At the DFT (PBEsol) level, LuScO3 [P3m1] shows an effective mass of electrons of 0.99 m_0.
At the SevenNet-l3i5+D3(BJ) (machine-learned potential) level, Mg4Al6O12S [I-43m] shows a speed of sound (longitudinal, polycrystalline) of 7.715 km/s, an isotropic aggregate VS of 3.967 km/s and an elastic Debye temperature θD of 552.2 K.
At the SevenNet-0 (machine-learned potential) level, AlNiCu [P3m1] shows an isotropic shear modulus μ (Hill approximation) of 43.85 GPa, a Hill-averaged Young's modulus of 119.6 GPa, a C11 of 202.7 GPa, a C12 of 110.2 GPa, a C13 of 108.8 GPa and a C33 of 265.0 GPa.
At the HSE06@PBE level, ordered Si0.5Ge0.5O2 [Cmmm] shows a calculated energy gap of 4.6 eV.
At the DFT-LDA level, MnNi3 [Pm-3m] ((110) in-plane biaxial strain of -1.6%) shows a ⟨vF⟩ of 1.948 10⁵ m/s, a spin polarisation of the electronic states near the Fermi level of 26.82 %, a highest spin magnetic moment among all atomic sites of 2.653 μ_B, a total energy per atom referenced to zero strain of 7.471 meV atom⁻¹ and an average in-plane normal stress (+ tensile, − compressive) of -7.440 GPa. In the lab, unstrained MnNi3 (Pm-3m) shows an ordered moment of 3.2 μB (for Mn, ordered alloy).
At the RPBE level, TiSi2O6 [C222] shows a directionally averaged hole effective mass (harmonic mean) of 2.182 m_0.
According to DFT-LDA, W6C5 [C2/m] has a formation enthalpy of 0.1 eV atom⁻¹.
According to optB88-vdW, TaP [P-6m2] has a bulk modulus of 198 GPa. Experiment gives TaP (I41md) a bulk modulus of 225 GPa (synchrotron XRD in a diamond anvil cell).
At the PBE+D3(BJ)-ATM+SOC level, a sheet of GeSSe (+1% biaxial strain in its plane) shows a total energy per atom referenced to zero strain of 2.289 meV atom⁻¹ and a mean in-plane 2D stress (positive = tensile) of 1.010 N/m.
According to PET-OMAD-S (machine-learned potential), ordered Cd0.5Zn0.5S [P3m1] ((11-20) in-plane biaxial strain of -2%) has a V/N of 21 Å³/atom.
According to DFT (PBEsol), CdSiSb2 [P4/mmm] (on the lattice of CuSiSb2) has a mean nearest-neighbour distance of 2.890 Å and a mean distance d_avg of the 8 nearest atoms from the Cd site of 3.063 Å.
According to PBE+D3(BJ), TaMo3S8 [P-6m2] ((0001) in-plane biaxial strain of -1.5%) has a near-Fermi-level density of states (DOS, window half-width ≈ 0.4 eV) of 0.174 states/eV per atom, a total energy per atom referenced to zero strain of 7.397 meV atom⁻¹ and an average in-plane normal stress (+ tensile, − compressive) of -4.457 GPa.
At the rigid-ion Morse (force field) level, SnGeSi4O12 [C2] (-1% biaxial strain in the (001) plane) shows a V/N of 14 Å³/atom.
At the DFT (PBE) level, ordered YSc0.5In0.5N2 [R3m] shows a formation enthalpy of -1.2 eV atom⁻¹.
According to SevenNet-l3i5 (machine-learned potential), ordered K0.5Li0.5TaO3 [R3] has a C44 of 9.92 GPa, a νH of 0.301, a speed of sound (longitudinal, polycrystalline) of 4.013 km/s, an isotropic aggregate VS of 2.140 km/s and an elastic Debye temperature θD of 284.1 K.
According to HSEsol, ordered WS0.75Se1.25 [P3m1] (P3m1 chemical order, 15% hetero-pairs) (remark: doubtful: it includes the strain energy of another functional's geometry) has an energy measured from that of the P3m1 ordering with an unlike-pair fraction of 30% of 1.564 meV atom⁻¹.